Computed values

Cu₂MoO₄ (I4̄2d, no. 122) / r2SCAN+U / calculated least direct gap: 1.98 eV
Ag₉Ir₁₃S₂₄ (P3̄1m, no. 162) / HSE / volume: 19.1 Å³/atom
hafnium pentatelluride (HfTe₅) (Cmcm, no. 63) / r2SCAN+D4 / volume: 34.1 Å³/atom; vs lab value: volume 32.95 Å³/atom (diffraction)
In₄Se₃S (P6₃mc, no. 186) / r2SCAN+rVV10 / lattice thermal conductivity along a at 300 K by the Boltzmann equation in r2SCAN: 11.09 W/(m K) / lattice thermal conductivity along b at 300 K by the Boltzmann equation in r2SCAN: 11.09 W/(m K) / lattice thermal conductivity along c at 300 K by the Boltzmann equation in r2SCAN: 0.85 W/(m K) / free path beyond which half of the heat is carried at 300 K by the Boltzmann equation in r2SCAN: 79.9 nm / mean lattice thermal conductivity with one isotope of each element at 300 K by the Boltzmann equation in r2SCAN: 7.82 W/(m K) / share of the heat-carrying phonons' scattering that is by four-phonon collisions at 300 K by the Boltzmann equation in r2SCAN: 15.0 %
niobium(IV) oxide (NbO₂) (P2₁/c, no. 14) / r2SCAN, Reuss's bound at 300 K / Reuss bulk modulus at 300 K by r2SCAN: 221.6 GPa; vs lab value: NbO2 (tetragonal, I41/a): bulk modulus 235.8 GPa (298 K, adiabatic, Hill average from single-crystal constants, ultrasonic pulse)
RhSiTe (Pbca, no. 61) / HSEsol / calculated band gap: 0.65 eV
Ca₇LaPt₂ (C2/m, no. 12) / r²SCAN / net moment: 0.00 μB/atom
Au₃Cr₇O₁₂ (P6₃/mcm, no. 193) / HSE / calculated band gap: 2.43 eV
PtSiS (P213) / r2SCANh / calculated band gap: 2.05 eV
As₂O₂Se (010) surface (P1, no. 1) / r2SCAN+rVV10 / surface energy: 0.14 J/m2
Ba2CaMoO6 (I4/m) / r2SCAN+U / density: 5.70 g/cm³ / energy above competing phases: -49 meV/atom
HgBe₃Te₄ (C2, no. 5) / HSEsol / net moment: 0.00 μB/atom